Computed values

* AsNb(1 1 0) surface (I4₁md, No. 109), 3.6 Å thick film: DFT (LDA) (remark: doubtful: it includes the strain energy of another functional's geometry) surface energy γ 2.09 J/m^2
* ordered GaP₀.₅As₀.₅ (P3m1, No. 156), Se substituting for P, on 1 of 9 sublattice sites: DFT-PBE calculated widest band gap in the vicinity of the Fermi level 0.484 eV, calculated HOMO-LUMO energy gap ΔE_HL 0.000 eV; vs measured: undoped GaP0.5As0.5 (alloy, F-43m): band gap 2.0 eV (300 K)
* PbSe₂Sn(112̄0) surface (R3̄m, No. 166), 4.3 Å thick film: DFT-PBEsol ionization potential (IP) 4.67 eV
* CN₂Nb₂Ta (I4mm, No. 107), S substituting for N (next to 2 Nb and 4 Ta), on 1 of 10 sublattice sites: DFT-PBEsol substitution energy 1.92 eV
* rocksalt SnTe(0 0 1) surface, 6.3 Å thick film: rSCAN ionization potential (IP) 3.90 eV
* Al4AsP3 (P-43m): DFT-PBE reciprocal of the direction-averaged inverse hole effective mass 0.313 m_0, polycrystalline shear modulus in the Voigt-Reuss-Hill approximation 44.99 GPa, Young's modulus (Voigt–Reuss–Hill average) 113.4 GPa, highest phonon frequency at q = 0 for the cell used in the calculation 415.5 1/cm, AlP–AlAs mixing energy (F4̄3m endmembers as reference) 6.092 meV per atom, Poisson's ratio (Voigt–Reuss–Hill average) 0.260
* KAlF4 (I-4m2), (100) surface, 14.6 Å film: DFT (LDA) electron affinity 3.34 eV
* ThCr2Si2-type Co₂ScSi₂, Pt substituting for Co, on 1 of 10 sublattice sites: PET-OMat-S (machine-learned potential) substitution energy -0.36 eV
* TiHf3NbC5 (Cm), neutral C vacancy (site 4 of 5), 30-atom cell, from the pure elements: SCAN (remark: doubtful: it includes the strain energy of another functional's geometry) defect formation enthalpy ΔH_f 1.37 eV
* calcite-type BInO₃ (R3̄c, No. 167), neutral In vacancy, cell size N_atoms = 40: DFT-PBE total spin moment per cell 3 μ_B, largest on-site spin moment 0.184 μ_B
* AsSiTa (P4/nmm, No. 129), Ge substituting for Si, on 1 of 8 sublattice sites: PET-OMAD-S (machine-learned potential) substitution energy 0.52 eV
* corundum-type In₂S₃(0001) surface, 11.9 Å thick film: DFT (LDA) electron affinity 6.14 eV